Computed values

Crystal; Space group; System; Theory; Remark; Result; experimental value
β-Si3N4(0001) with 6.0 F and 6.0 NH per nm²; -; "C atom (in C4H10AlO; bonded to 3 H and C; one of 2 alike) of reacted AlMe2(OiPr) (split into C4H10AlFO (with F from the slab, on F) and CH3 (on Si)), adsorbed at a surface density of 0.67 × 10¹⁴ per cm²"; r2SCAN on r2SCAN+rVV10 geometries; other products may be lower; "Bader atomic charge q(C) in the electronic ground state 0.03 e; final-state partial charge on C from Bader analysis, including the charge of the core hole -1.08 e; Bader electrons gained by the adsorbate upon core-hole creation (overestimates the charge transfer) 0.05; spread of the C 1s initial-state shifts across like atoms (highest minus lowest) 0.15 eV"; -
the gas-phase ion-pair formation e⁻ + W(CO)4(SMe2) → W(CO)3(SMe2)⁻ + CO⁺ + e⁻; -; -; PBE0-D3(BJ)//ωB97X-D3(BJ); not checked against measurements; reaction threshold energy from thermochemistry at 0 K 14.74 eV; -
the aqueous cleavage of the Si-N bond of SiF3-NHSiH3 (a cluster model of silicon nitride) by H2PO4⁻; -; 3 further explicit waters, etchant at 1 mol/L, associative path; LC-ωPBE-D3(BJ)/SMD//B3LYP-D4; "this method missed its lab check; ωB97M-V's Si-N barriers are far below those from measured etch rates"; "ΔG‡ at 25 °C (maximum rise in G from the reactants or any prior minimum) 41.4 kJ mol⁻¹; log10 of the per-bond transition state theory rate in s⁻¹ at 25 °C in 1 M etchant 5.5"; -
Re2Al; I4/mmm, tetragonal; Re interstitial (Re_i); r2SCAN meta-GGA; not checked against measurements; effective formation energy at 300 °C and exact stoichiometry 8.19 eV; -
dissociation step *CNH2 → *NH2 + *C on the Si-terminated (10-12) facet of TaSi2; -; -; optB88-vdW//rev-vdW-DF2; "the same calculation in rev-vdW-DF2 missed its lab check; the surface itself rearranges"; E_a from the adsorbed reactant 1.11 eV; -
Ta (elemental tantalum); Im-3m, cubic; freestanding 1.73-nm-diameter nanowire oriented along the [111] direction, 37-atom repeat unit; r2SCAN meta-GGA; "magnetic here, unlike the bulk, perhaps spuriously; functionals differ widely on its moments; its moments gain little, and may vanish with more k-points"; "maximum atomic magnetic moment 0.19 Bohr magnetons; minimum local magnetic moment (negative if antiparallel to the largest) -0.19 Bohr magnetons; sum of local magnetic moments per 37-atom cell 0.00 Bohr magnetons"; -
oxygen vacancy (V_O) close to the interface between amorphous Al2O3 and amorphous SiO2; -; 1.2 Å into the amorphous Al2O3 from interface 1, total charge +2, reaction: H in the O vacancy + H on a nearby anion → the vacancy + H2; r2SCAN + transition-state theory with a kT/h prefactor; "one path at one site in one model; an end point may not be fully relaxed; more than one step, with one saddle converged; not checked against measurements"; "log10 of the ZPE-corrected reverse rate constant in s⁻¹ at 125 °C 6.4; log10 of the ZPE-corrected reverse rate constant in s⁻¹ at 400 °C 9.3"; -
the reaction Mo(N(CH3)2)4* → Mo(CH3NCH2)(N(CH3)2)3* + H* on Mo(110) precovered with 11.4 Si per nm²; -; 1.75 nm² cell; r2SCAN+rVV10//rev-vdW-DF2; the same calculation in rev-vdW-DF2 missed its lab check on clean surfaces' barriers; transition-state level on the energy profile, with the gas-phase reactant as zero -1.14 eV; -
Si on the W site at the (112)[1-10] symmetric tilt grain boundary in C11b WSi2; -; 0.82 nm² per antisite atom; DFT (PBEsol); "not checked against measurements; the antisite atom relaxes over 1 Å off that site"; E_seg,min (from a substitutional site in bulk WSi2, negative if bound) -2.54 eV; -
NaPd3H2; Cmmm, orthorhombic; axis convention c < a < b; r2SCAN meta-GGA; -; "lattice constant a 5.649 Å; b 8.589 Å; c-axis length 2.818 Å"; a = 5.653, b = 8.59, c = 2.82 Å (powder X-ray and neutron diffraction, on the paper's own axes)
gaseous TiH2Cl2; -; name: dichlorodihydridotitanium; ωB97M-V//ωB97X-D3(BJ); not checked against measurements; "VIE 11.74 eV; adiabatic ionization energy (rearranged cation) 7.83 eV; vertical electron affinity EA_v 1.99 eV; adiabatic electron affinity 2.43 eV; VDE of the anion 2.75 eV"; -
a-Ta2O5 with a surface OH coverage of 4.7 per nm²; -; "reaction C3H9Si* + H2O → C3H10OSi + H* at a full inhibitor layer of (dimethylamino)trimethylsilane (bound by SiMe3(NMe2) + H* → SiC3H9* + C2H7N; 3.9 per nm²), lateral cell area: 1.27 nm²"; r2SCAN+rVV10; "this method missed its lab check on layers' densities and losses; one patch of a glass that a learned potential made; the slab has a lower form"; "reaction energy with the products still adsorbed, referenced to the separated reactants -0.29 eV; reaction energy between isolated reactants and isolated products 0.67 eV; desorption energy of the gaseous by-product 0.96 eV"; -